DFT results

Formula & Space group & System & Method & Remark & Result & experiment \\
\hline
Tl2Cu2HfS4 & C2/m & (010) surface, 7.4 Å film & DFT (LDA) & doubtful: it includes the strain energy of another functional's geometry & surface formation energy 0.66 J/m2 & - \\
Au$_3$O$_4$ & P2$_1$/c, monoclinic & Pd substituting for Au (Pd$_\text{Au}$) (site 2 of 2), 1-in-12 replacement & MACE-MPA-0 (machine-learned potential) & - & ΔE$_{sub}$ -0.77 eV & - \\
GaAl2N2P & P3m1 & - & DFT (PBEsol) & - & N(E) within ~0.2 eV of E$_F$ 0.106 states/eV per atom & - \\
Ac$_2$SH$_4$ & R$\bar{3}$m, rhombohedral & neutral H monovacancy (V$_\text{H}$) (11-fold site), 49-atom supercell & TASK & - & net spin magnetic moment per cell 1.003 Bohr magnetons; highest spin magnetic moment among all atomic sites 0.083 Bohr magnetons & - \\
Sr$_2$AuCu & P2$_1$/m, monoclinic & - & OFR2 & - & N(E) within ~0.2 eV of E$_F$ 0.560 states/eV per atom & - \\
ZrRuI$_6$ & P31m, trigonal & neutral Zr-on-I antisite (Zr$_\text{I}$) (site 2 of 2), 24-atom supercell & PBEsol+SOC & doubtful: a missing or small moment may come from starting with too little spin, or none & net spin magnetic moment per cell 0.025 Bohr magnetons; highest spin magnetic moment among all atomic sites 0.034 Bohr magnetons & - \\
Gd$_2$Ti$_2$O$_7$ pyrochlore & - & - & HSEsol & - & calculated maximum bandgap in the neighbourhood of the Fermi energy 4.499 eV; calculated E$_{LUMO}$ − E$_{HOMO}$ 4.499 eV; highest spin magnetic moment among all atomic sites 6.901 Bohr magnetons & band gap 3.5 eV (cubic pyrochlore), ordered moment 1.9 μB (pyrochlore, for Gd, 0.25 K, less ordered Gd sublattice (1/4 of sites), 4-k model, neutron diffraction) \\
Pb$_2$CdS$_3$ & Imm2, orthorhombic & P substituting for S (P$_\text{S}$) (4-fold site), 1-in-15 replacement & DFT (r2SCAN) & - & unit-cell parameter a 4.153 Å; unit-cell edge length b 17.18 Å; c-axis length 4.198 Å; average of the 4 shortest interatomic distances from the doping site 2.734 Å; change in cell volume per atom -2.103 % & - \\
ZrPd$_{14}$Sn & P4/mmm, tetragonal & - & HSEsol & - & N(E) within ~0.4 eV of E$_F$ 0.622 states/eV per atom & - \\
wurtzite-kesterite Cu$_2$ZnSiS$_4$ & - & - & DFT (r2SCAN) & - & unit-cell parameter a 6.112 Å; unit-cell edge length b 6.369 Å; c-axis length 9.573 Å & a = 6.134 Å (synchrotron powder X-ray diffraction, on the paper's own axes) \\
Nb3Si2 & P4/mbm & Sc substituting for Nb (6-fold site), 1 in 18 & DFT (r2SCAN) & - & N(E) within ~0.4 eV of E$_F$ 0.504 states/eV per atom & - \\
(10$\bar{1}$0) GaAl$_2$P$_3$ surface & P31m, trigonal & thickness t = 17.3 Å & hybrid DFT (HSE06) & - & calculated minimum direct energy gap 2.467 eV & - \\
K$_2$BaMo$_2$O$_8$ & R$\bar{3}$m, rhombohedral & neutral Ba-on-K antisite (Ba$_\text{K}$), 26-atom supercell & DFT (PBEsol) & - & calculated maximum bandgap in the neighbourhood of the Fermi energy 4.208 eV; calculated E$_{LUMO}$ − E$_{HOMO}$ 0.000 eV & - \\
Ti$_{10}$CuSb$_5$ & C2, monoclinic & neutral Ti monovacancy (V$_\text{Ti}$) (6-fold site), 32-atom supercell, elemental reference states & hybrid DFT (HSE06) & doubtful: it includes the strain energy of another functional's geometry & formation energy E$_f$ 1.77 eV & - \\
(001) TaPd$_2$Au$_6$ surface & C2/m, monoclinic & thickness t = 12.2 Å & MS-B86bl & - & work function Φ 4.79 eV & - \\
ordered MoS$_{1.5}$Te$_{0.5}$ & Pmm2, orthorhombic & neutral Mo monovacancy (V$_\text{Mo}$) (site 4 of 4), 24-atom supercell & DD-RSH-CAM & doubtful: the k-points may have missed a band edge, or a crossing of bands & calculated E$_{LUMO}$ − E$_{HOMO}$ 0.191 eV & - \\
KZnB₃O₆ & P1̄ & Bi_Zn, 1 out of 4 & DFT (PBEsol) & - & net spin magnetic moment per cell 1 Bohr magnetons & - \\
TiMo$_3$Se$_2$Te$_6$ & P3m1, trigonal & neutral Te monovacancy (V$_\text{Te}$) (site 3 of 6), 36-atom supercell & MGGAC & - & N(E) within ~0.4 eV of E$_F$ 0.324 states/eV per atom & - \\
TiPd2In & P63/mmc & - & DFT (r2SCAN) & - & volume per atom 17.3 Å^3/atom & - \\
MgMnVP$_2$O$_8$F$_2$ & P$\bar{1}$, triclinic & - & SOGGA & - & highest spin magnetic moment among all atomic sites 4.018 Bohr magnetons & - \\
Cu$_2$CdGeS$_2$Te$_2$ & P1, triclinic & - & DFT (r2SCAN) & - & volume per atom 23.9 Å^3/atom & - \\
CdCN$_2$ & R$\bar{3}$m, rhombohedral & - & r2SCAN+rVV10 & - & calculated maximum bandgap in the neighbourhood of the Fermi energy 2.753 eV; calculated E$_{LUMO}$ − E$_{HOMO}$ 2.753 eV & - \\
MgZn$_3$Cd$_2$S$_4$Se$_2$ & P1, triclinic & - & DFT (PBEsol) & - & enthalpy of formation -0.80 eV atom⁻¹ & - \\
Ga$_5$As$_3$Se$_3$ & Pmm2, orthorhombic & - & DFT (PBEsol) & - & θ$_D$ from elastic constants 264.3 K & - \\
(100) MoPtNi$_2$ surface & I$\bar{4}$m2, tetragonal & thickness t = 7.3 Å & hybrid DFT (HSE06) & - & calculated energy gap 0.00 eV & - \\
ScAsTe & Pnma, orthorhombic & - & DFT (r2SCAN) & - & calculated energy gap 0.30 eV & - \\
LiMgBN$_2$ & I$\bar{4}$m2, tetragonal & - & rMS-RPBEl & doubtful: it includes the strain energy of another functional's geometry & enthalpy of formation -0.84 eV atom⁻¹ & - \\
(001) Zr$_2$TiRh$_3$ surface & Immm, orthorhombic & thickness t = 7.3 Å & r2SCAN+SOC & - & N(E) within ~0.2 eV of E$_F$ 0.628 states/eV per atom & - \\
Ca$_2$Y$_4$Ag$_3$ & Amm2, orthorhombic & - & DFT (r2SCAN) & - & calculated energy gap 0.00 eV & - \\
(010) Sc$_6$Ir$_5$Pt surface & Cmmm, orthorhombic & thickness t = 13.3 Å & DFT (r2SCAN) & - & N(E) within ~0.2 eV of E$_F$ 0.621 states/eV per atom & - \\
VPd$_3$ & Pm$\bar{3}$m, cubic & Ag substituting for vanadium (Ag$_\text{V}$), 1-in-8 replacement & hybrid DFT (HSE06) & - & N(E) within ~0.4 eV of E$_F$ 0.659 states/eV per atom; near-E$_F$ spin polarization 29.62 %; highest spin magnetic moment among all atomic sites 2.297 Bohr magnetons & - \\
MgSc2Br6 & C2/m & sheet, 1 layer & HSE06+D3(BJ) & - & N(E) within ~0.2 eV of E$_F$ 0.480 states/eV per atom & - \\